When 3R-MoTe2 (under biaxial strain of +3% in the (0001) plane) is calculated with rev-vdW-DF2, the volume is 26.7 Å³ per atom. In experiments on unstrained MoTe2 (P63/mmc), the volume is 24.96 Å³/atom (diffraction).
We ran DFT-LDA on Hf2Co4AgAu in No. 139 (remark: doubtful: it includes the strain energy of another functional's geometry) and found that its HfCo2Au–HfCo2Ag mixing energy (P4/mmm endmembers as reference) is -1.428 meV atom⁻¹.
We ran r2SCAN+rVV10 on CdNi2Ga in P4/mmm and found that its volume is 13.1 Å³ per atom.
We ran TPSSh on Mg3BN3 in No. 123 and found that its calculated bandgap is 0.89 eV.
We ran r2SCAN meta-GGA on ordered TiS1.75Te0.25 in No. 160 and found that its volume is 20.8 Å³ per atom.
We ran PET-OMAD-S (machine-learned potential) on SrAgO2 in P4/mmm and found that its polycrystalline shear modulus in the Voigt-Reuss-Hill approximation is 47.16 GPa, its Young's modulus E in the Hill approximation is 122.1 GPa, its elastic stiffness constant C11 is 263.1 GPa, its elastic stiffness constant C12 is 113.2 GPa, its elastic stiffness constant C13 is 30.81 GPa and its elastic stiffness constant C33 is 119.3 GPa.
We ran DFT-LDA on MnP-type PdSi (-3.6% [001] uniaxial strain) and found that its density of electronic states g(E) within roughly 0.2 eV on either side of the Fermi level is 0.261 states/eV per atom.
When Bi3GaP4 in Pm (on the lattice of In3GaP4) is calculated with HSE06 hybrid DFT, the calculated bandgap is 0.00 eV.
When LiCaBr3 in No. 161 is calculated with rev-vdW-DF2, the formation enthalpy is -2.11 eV/atom.
We ran PET-OMat-S+D3(BJ) (machine-learned potential) on ordered Na0.5K0.5In0.5Ga0.5F3 in No. 216 (+4.5% shear, axes [001] and [110]) and found that its lowest zone-center optical phonon frequency (negative if imaginary) is -25.02 1/cm.
We ran N12 on YCuOSe in P4/nmm (at 7.5 GPa) and found that its volume is 14.6 Å³ per atom.
We ran DFT (PBEsol) on Sc3Ru2Pt in No. 123 (remark: doubtful) and found that its directionally averaged bare plasma frequency is 4.937 eV and its unscreened plasma energy in the basal plane is 4.956 eV.
When In2GaP3 in P3m1 is calculated with PET-OMat-S (machine-learned potential), the orientation-averaged phonon thermal conductivity at 300 K is 33.47 W/m·K, the 300 K lattice thermal conductivity (LTC) transverse to the c axis is 34.11 W/m·K, the κL,c(300 K) is 32.18 W/m·K and the average lattice thermal conductivity of the isotopically pure crystal at 300 K is 33.93 W/m·K.
We ran DFT (PBEsol) on Ta2PtCu3 in R-3m and found that its formation enthalpy is -0.08 eV/atom.
When MoWPt8 in P4/m is calculated with EAM (force field), the B0 is 231 GPa.
When Hg7S2Se2Te3 in C2/m is calculated with r2SCAN meta-GGA, the density of electronic states g(E) within roughly 0.4 eV on either side of the Fermi level is 0.395 states/eV per atom.
When CuAsS in No. 164 is calculated with r2SCAN+SOC, the volume is 19.2 Å³ per atom. When CuAsS (Pnma) is measured, the volume is 19.35 Å³/atom (298 K, diffraction).
When Cu3VS2Te2 in No. 35 is calculated with DD-RSH-CAM, the calculated Eg^dir is 1.696 eV.
We ran PET-MAD-S 1.6+D3(BJ) (machine-learned potential) on ordered SnS0.5Se1.5 in No. 12 and found that its formation enthalpy is -0.47 eV/atom.
When TiGe3C4 in No. 156 is calculated with r2SCAN meta-GGA (remark: without LO-TO splitting), the ω_max(Γ) is 770 1/cm.
We ran HSE06 hybrid DFT on SrAlGaB2O7 in No. 146 and found that its unit-cell parameter a is 4.919 Å, its c is 24.59 Å, its density is 3.074 g/cm³, its ⟨dNN⟩ is 1.548 Å, its distance from boron to the closest atom in its first coordination shell is 1.369 Å and its longest B–neighbour distance in the first coordination sphere is 1.370 Å.
We ran SevenNet-0 (machine-learned potential) on CaIr2Al3 in No. 123 (remark: doubtful: it relaxed to a cell whose proportions differ from the given one's by over 8%) and found that its lowest zone-center optical phonon frequency (negative if imaginary) is 55.50 1/cm.
When Mg2Cd3S5 in R-3m is calculated with DFT (PBEsol), the static dielectric constant ε0 is 23.3.
When MgBe2Zn2Se5 in No. 160 is calculated with PET-OMAD-S (machine-learned potential), the formation enthalpy is -0.78 eV/atom.
We ran r2SCAN-L on MgCd2Ir2Ag in No. 107 and found that its volume is 17.1 Å³ per atom.
When ordered K0.5Rb0.5TlO in No. 8 is calculated with r2SCAN meta-GGA (remark: without LO-TO splitting), the ω_max(Γ) is 371 1/cm.
When β-BeO (+2.4% biaxial strain in (100), no Poisson relaxation) is calculated with r2SCAN meta-GGA, the calculated Eg^dir is 7.625 eV. Experiment gives unstrained BeO (wurtzite, P63mc) a band gap of 10.59 eV.
We ran r2SCAN+D3(BJ)-ATM on CaSnO3 in No. 63 (uniaxial [100] strain of +2%, laterally clamped) and found that its E_strained − E_unstrained is 5.389 meV atom⁻¹ and its tension-positive uniaxial stress is 7.005 GPa.
We ran r2SCAN meta-GGA on ZrAuCuSn in No. 47 and found that its calculated bandgap is 0.00 eV.
When YRu2GeSi in No. 107 (under biaxial strain of +1% in the (001) plane) is calculated with r2SCAN meta-GGA, the unit-cell parameter a is 4.240 Å, the c is 9.604 Å, the density is 7.536 g/cm³, the ⟨dNN⟩ is 2.537 Å, the distance from silicon to the closest atom in its first coordination shell is 2.359 Å and the longest Si–neighbour distance in the first coordination sphere is 2.557 Å.
When BaThF6 in No. 225 is calculated with DFT (PBEsol), the lowest zone-center optical phonon frequency (negative if imaginary) is 30.94 1/cm, the ε∞ (isotropic average) is 1.873, the n_avg (long-wavelength limit, mean over directions) is 1.369 and the birefringence n∥ − n⊥ relative to the optic axis is 0.000.
When Ca2RhNi2 in No. 71 is calculated with HSE06 hybrid DFT, the calculated bandgap is 0.00 eV.